Computed values

crystal & space group & functional & V/N [Å^3/atom] & observed \\
\hline
Ca$_{3}$CmTi$_{4}$O$_{12}$ & No. 6 & r²SCAN+U & 11.4 & - \\
BiLi$_{3}$O$_{6}$Zn$_{2}$ & No. 12 & r2SCAN & 10.1 & - \\
LiN$_{3}$Zr$_{2}$ & No. 71 & r2SCAN & 11.7 & - \\
C$_{32}$H$_{28}$Cl$_{4}$CuN$_{6}$O$_{2}$ & No. 2 & r²SCAN+rVV10 & 10.5 & - \\
Ca$_{3}$Pd$_{2}$Zn$_{7}$ & No. 166 & r2SCAN & 18.4 & - \\
Co$_{2}$La$_{4}$Rh & No. 122 & r2SCAN & 24.5 & - \\
SrCuZn3 & Cmcm & r2SCAN & 19.4 & - \\
BKO$_{6}$Si$_{2}$ & No. 19 & r2SCAN & 12.2 & volume = 12.23 Å³/atom (diffraction) \\